| formula | space group | system | expt. | functional | remark | highest-frequency Γ mode without LO–TO splitting [cm^-1] |
|---|---|---|---|---|---|---|
| tetragonal BaMoO4 | I4_1/amd | - | BaMoO4 (I41/a): highest zone-centre phonon 892 cm⁻¹ (spontaneous Raman) | PET-OMAD-S (machine-learned potential) | without LO-TO splitting | 898 |
| triclinic Al6AsP3Sb2 | P1 | - | - | PET-MAD-S 1.6+D3(BJ) (machine-learned potential) | without LO-TO splitting | 422 |
| Heusler-type Mn3Si | - | -2.4% uniaxial strain along [001] | - | r2SCAN meta-GGA | doubtful; without LO-TO splitting | 386 |
| tetragonal NaCdPO4 | I-4 | +1.5% biaxial strain in the (100) plane | - | DFT (PBEsol) | without LO-TO splitting | 991 |